Simulation summary

| Crystal | Space group | System | Method | Remark | Result | experiment |
|---|---|---|---|---|---|---|
| Pb2ZrNbO6 | R3m | - | r2SCAN | - | mean density of states in a window of roughly ±0.2 eV centred on EF 0.384 states/eV per atom; E − E(P4/mmm) -12.48 meV/atom | - |
| TiCs₂PAs | Immm | - | SevenNet-l3i5 (machine-learned potential) | without LO-TO splitting | highest-frequency Γ mode without LO–TO splitting 230 cm-1 | - |
| Co-Zn-Al compound Co₁₂ZnAl₃ | P4/mmm | - | PET-OMat-S (machine-learned potential) | without LO-TO splitting | highest-frequency Γ mode without LO–TO splitting 342 cm-1 | - |
| hafnium titanium silicide (HfTi₃Si₄) | Pmm2 | - | r2SCAN | - | mean density of states in a window of roughly ±0.2 eV centred on EF 0.464 states/eV per atom | - |
| Zr3N2O3 | Cmc21 | -0.75% biaxial strain in the (001) plane | r2SCAN | - | volume 14 Å^3/atom | - |
| Si2GeSn | P3m1 | -2% biaxial strain in the (0001) plane | PBE | - | volume 24 Å^3/atom | - |
| CoPt₅Si₂Ge | Pm | - | PBEsol | - | lattice constant a 6.316 angstrom; cell parameter along the b axis 3.599 angstrom; cell parameter along the c axis 6.376 angstrom; mass per unit volume 15.26 g cm⁻³; mean nearest-neighbour distance 2.391 angstrom; ∠(a, c) of the conventional cell 119.1 ° | - |
| barium lead zirconium oxide (BaPbZr₂O₆) | I4mm | - | LDA+U | doubtful | mh* (harmonic average over directions) 1.103 mₑ | - |
| WSSe | P3̄m1 | +1.5% [112̄0] uniaxial strain | optB88-vdW | - | calculated smallest valence-to-conduction band gap at the same k-point 1.554 eV | WSSe (alloy, P63/mmc): optical gap 1.77 eV (1 layer, micro-photoluminescence peak) |
| barium titanium lead oxide (Ba₂TiPbO₆) | P4/mmm | - | AM05+U | doubtful | mean density of states in a window of roughly ±0.2 eV centred on EF 0.036 states/eV per atom | - |
| Re₂TeMoO₁₂ | P4mm | - | r2SCAN | doubtful: it includes the strain energy of another functional's geometry | formation energy -1.5 eV/atom | - |
| RbCoZrF7 | Cmcm | - | r2SCAN | - | maximum local spin moment 2.770 Bohr magnetons | - |
| orthorhombic TiBaO₃ | - | - | GW (G0W0@PBE) | - | calculated band gap 3.7 eV | TiBaO3 (P4mm): band gap 3.3 eV (n-type) |
| fully lithiated graphite (LiC₆) | - | - | WC | without LO-TO splitting | highest-frequency Γ mode without LO–TO splitting 1444 cm-1 | highest zone-centre phonon 1595 cm⁻¹ (Raman) |
| InI | - | sheet, +0.5% uniaxial strain in its plane, at right angles to a shortest lattice vector | HSE06 | - | electron affinity (EA) 2.5 eV | - |
| sodium potassium niobium selenide (NaKNbSe₂) | P3m1 | - | PET-OMat-S (machine-learned potential) | - | frequency of the lowest Γ-point optical mode (negative values denote imaginary frequencies) 71.90 cm-1 | - |